First-principles data

fluorite CaF2, point defect Ca_i^0, supercell of 24 atoms by HSE06@PBE → calculated largest energy gap near the Fermi level 8.043 eV, calculated energy gap between occupied and unoccupied states 1.311 eV [measured: undoped CaF2 (Fm-3m): band gap = 11.92 eV]
scandium tantalum oxide ScTaO4 [Pnc2], point defect La_Sc, site fraction 1/4 by HSE03 → calculated largest energy gap near the Fermi level 4.703 eV, calculated energy gap between occupied and unoccupied states 4.703 eV
zinc-blende CdSe [F-43m], neutral Se interstitial, 32-atom cell by HSE06@PBE → calculated largest energy gap near the Fermi level 1.252 eV, calculated energy gap between occupied and unoccupied states 1.252 eV [measured: undoped CdSe (sphalerite, F-43m): band gap = 1.7 eV (300 K, direct)]
Cd2Zn4S3Te3 [Cm], point defect In_Cd (next to 2 S and 2 Te), site fraction 1/6 by PBE+D3 → calculated largest energy gap near the Fermi level 0.694 eV, calculated energy gap between occupied and unoccupied states 0.000 eV
yttrium niobium oxide YNbO4 [P2/c], point defect N_O (4-fold site), 12.5% N-doped by HSE06@PBE → calculated largest energy gap near the Fermi level 2.194 eV, calculated energy gap between occupied and unoccupied states 1.485 eV, net spin magnetisation per cell 1 Bohr magnetons, largest single-site spin moment (m_max) 0.225 Bohr magnetons [measured: undoped YNbO4 (C2/c): band gap = 4.1 eV (powder, absorption edge and luminescence excitation)]
AgCuS [Pnma] by HSE06+D3(BJ) → calculated largest energy gap near the Fermi level 1.315 eV, calculated energy gap between occupied and unoccupied states 1.315 eV [measured: AgCuS (room-temperature orthorhombic (beta), Cmc21): band gap = 1.25 eV (powder, 300 K, diffuse reflectance)]
SnSSe [C2/m] by hybrid DFT (HSE06) → calculated largest energy gap near the Fermi level 1.395 eV, calculated energy gap between occupied and unoccupied states 1.395 eV [measured: SnSSe (alloy, P-3m1): band gap = 1.59 eV (nanostructure, diffuse reflectance)]
phenacite-type Ge3N4, point defect V_N^0 (site 1 of 2), supercell of 28 atoms by HSE03 → calculated largest energy gap near the Fermi level 1.084 eV, calculated energy gap between occupied and unoccupied states 0.000 eV
WSSe, point defect Se_S^0 in a sheet, supercell of 36 atoms by HSE06@PBE → calculated largest energy gap near the Fermi level 2.298 eV, calculated energy gap between occupied and unoccupied states 2.298 eV
Al4PAs3 [Amm2] by revTPSS → calculated largest energy gap near the Fermi level 1.317 eV, calculated energy gap between occupied and unoccupied states 1.317 eV
monoclinic NaOH by HSE06@PBE → calculated largest energy gap near the Fermi level 4.566 eV, calculated energy gap between occupied and unoccupied states 4.566 eV
PbFBr [P4/nmm], I substituting for Br, 1 in 8 by PBE0@PBE → calculated largest energy gap near the Fermi level 3.972 eV, calculated energy gap between occupied and unoccupied states 3.972 eV
Ga4TeSe3 [P3m1], point defect Si_Ga (site 4 of 4), 6.25% Si-doped by DFT (r2SCAN) → calculated largest energy gap near the Fermi level 0.566 eV, calculated energy gap between occupied and unoccupied states 0.000 eV
layered hexagonal AlN [P63/mmc], O substituting for N, 1 in 24 by DFT (r2SCAN) → calculated largest energy gap near the Fermi level 3.889 eV, calculated energy gap between occupied and unoccupied states 0.000 eV [measured: undoped AlN (P63mc): band gap = 6.0 eV (direct)]
Cd2SSe [P3m1] by hybrid DFT (HSE06) → calculated largest energy gap near the Fermi level 1.716 eV, calculated energy gap between occupied and unoccupied states 1.716 eV
beta-NaFeO2-type MgSiN2 by DFT (PBE) → calculated largest energy gap near the Fermi level 4.219 eV, calculated energy gap between occupied and unoccupied states 4.219 eV [measured: band gap = 5.6 eV (wurtzite-type superstructure, orthorhombic, powder, X-ray absorption and emission spectroscopy)]
rutile SnO2 [P4_2/mnm] by DFT (r2SCAN) → calculated largest energy gap near the Fermi level 1.768 eV, calculated energy gap between occupied and unoccupied states 1.768 eV [measured: band gap = 3.6 eV (n-type)]
indium gallium aluminum oxide InGa2AlO6 [R3] by PBE0@PBE → calculated largest energy gap near the Fermi level 4.731 eV, calculated energy gap between occupied and unoccupied states 4.731 eV
Hf3ZrO8 [Pmm2], neutral Hf vacancy (site 2 of 2), 24-atom cell by DFT (PBEsol) (remark: doubtful) → calculated largest energy gap near the Fermi level 3.686 eV
tetragonal PbTiO3 [P4mm], Bi substituting for Ti, 25% Bi by r2SCANh → calculated largest energy gap near the Fermi level 1.901 eV, calculated energy gap between occupied and unoccupied states 1.101 eV, net spin magnetisation per cell 1 Bohr magnetons, largest single-site spin moment (m_max) 0.222 Bohr magnetons
yttrium aluminum oxide YAlO3 [Imma], point defect V_O^0 (5-fold site), supercell of 40 atoms by HSE06@PBE → calculated largest energy gap near the Fermi level 3.429 eV, calculated energy gap between occupied and unoccupied states 2.720 eV
GeAs, point defect Al_Ge (site 3 of 3) in a sheet, 16.7% Al-doped by DFT (LDA) → calculated largest energy gap near the Fermi level 1.139 eV, calculated energy gap between occupied and unoccupied states 0.000 eV
calcium zinc oxide CaZnO2 [P3m1], point defect V_O^0 (site 1 of 6), supercell of 36 atoms by HSE06@PBE → calculated largest energy gap near the Fermi level 1.922 eV, calculated energy gap between occupied and unoccupied states 1.620 eV
BaSb2O6 [P-31m], neutral O vacancy, 27-atom cell by HSE06@PBE → calculated largest energy gap near the Fermi level 2.542 eV, calculated energy gap between occupied and unoccupied states 2.542 eV